First-principles data

Task: estimate the r²SCAN result for TiNiGe in R-3m.
Answer: calculated band-gap energy 0.0 eV

Q: What does HSE give for MgZr2N2Cl4 in P-3m1?
A: The calculated band-gap energy is 2.8 eV.

Experiment gives NdCuOTe (P4/nmm) a band gap of 2.26 eV (293 K, optical absorption edge).
Task: estimate the HSE result for NdCuOTe in P4/nmm (remark: 4f levels left out).
Answer: calculated band-gap energy 2.2 eV

Q: What does HSE give for the La-Ag-Pb compound LaAgPb in P63mc?
A: The calculated band-gap energy is 0.0 eV.

Q: What does HSE give for Cs2Ba(O2)2 in Fddd?
A: The calculated band-gap energy is 3.2 eV.

Q: What does HSE give for rubidium calcium hafnium fluoride (RbCaHfF7) in Cmcm?
A: The calculated band-gap energy is 8.8 eV.

Q: What does r2SCAN+D4 give for LiOH·H2O in Cm?
A: The calculated band-gap energy is 5.6 eV.

Task: estimate the r²SCAN result for Cr2Te3 (dichromium tritelluride) in Ia-3.
Answer: calculated band-gap energy 0.0 eV

Q: What does HSEsol give for barium yttrium selenide (BaY2Se4) in P2/m?
A: The calculated band-gap energy is 1.9 eV.

Task: estimate the r²SCAN result for lithium scandium silicide (LiSc2Si2) in P4/mbm.
Answer: calculated band-gap energy 0.0 eV

Experiment gives HfS2 (P-3m1) a band gap of 2.01 eV (CdI2-type layered hexagonal, single crystal, 300 K, optical absorption).
Task: estimate the HSE result for HfS2 in P-3m1.
Answer: calculated band-gap energy 2.1 eV

Q: What does HSE give for Li2SiN2 in Pna21?
A: The calculated band-gap energy is 5.7 eV.

Task: estimate the r2SCANh result for AgZn2BS4 in I-4.
Answer: calculated band-gap energy 2.8 eV

Task: estimate the HSE result for (C2N4Cl2)(Cl2) in P-1.
Answer: calculated band-gap energy 2.9 eV

Q: What does HSE give for rubidium calcium arsenide (RbCaAs) in P-6m2?
A: The calculated band-gap energy is 0.7 eV.

Measurements on BaTa2O6 (orthorhombic) find a band gap of 4.1 eV.
Task: estimate the HSE result for BaTa2O6 (barium metatantalate) in P63/mcm.
Answer: calculated band-gap energy 5.9 eV

Task: estimate the HSE result for Ba2VSeS4 in P-1.
Answer: calculated band-gap energy 2.0 eV

Task: estimate the r²SCAN result for lithium gadolinium rhodium boride (Li3GdRh5B) in P2/m.
Answer: calculated band-gap energy 0.0 eV

Task: estimate the HSE result for BaAlSbO in P63mc.
Answer: calculated band-gap energy 2.1 eV

Q: What does r2SCAN+U give for Fe2VO4 (vanadium ferrite) in C2/m?
A: The calculated band-gap energy is 0.8 eV.

Task: estimate the HSE result for AcOBr in P4/nmm.
Answer: calculated band-gap energy 5.5 eV

Task: estimate the r2SCAN+rVV10 result for yttrium bismuth selenide (Y3BiSe6) in P21/m.
Answer: calculated band-gap energy 1.2 eV

Q: What does r²SCAN give for titanium ruthenium phosphide (Ti2RuP3) in R-3c?
A: The calculated band-gap energy is 0.0 eV.

Task: estimate the HSE result for AlRh(BO3)2 in R-3.
Answer: calculated band-gap energy 4.1 eV

Q: What does HSE give for BiSb (bismuth antimonide) in R3m?
A: The calculated band-gap energy is 0.1 eV.

Task: estimate the HSE result for BaAu2SiSe4 in I222.
Answer: calculated band-gap energy 1.4 eV

Q: What does HSE give for MnBr3 in P-31m?
A: The calculated band-gap energy is 0.0 eV.

Experimentally, MoO3 (Pnma) has an optical gap of 3.0 eV (optical absorption).
Task: estimate the DD-r2SCANH with spin-orbit coupling result for alpha-molybdic oxide in Pnma.
Answer: calculated band-gap energy 3.9 eV

Experimentally, Mn2TeSe (alloy, P63mc) has a band gap of 2.7 eV (film, UV-visible optical transmission).
Task: estimate the HSE result for Mn2TeSe in R3m.
Answer: calculated band-gap energy 2.4 eV

Q: What does r²SCAN give for AuSi2P3 in Imm2?
A: The calculated band-gap energy is 0.0 eV.

Q: What does HSE give for CsKCa2Bi2 in Pmn21?
A: The calculated band-gap energy is 1.5 eV.

Task: estimate the HSE result for MgTaO2N in P-1.
Answer: calculated band-gap energy 4.4 eV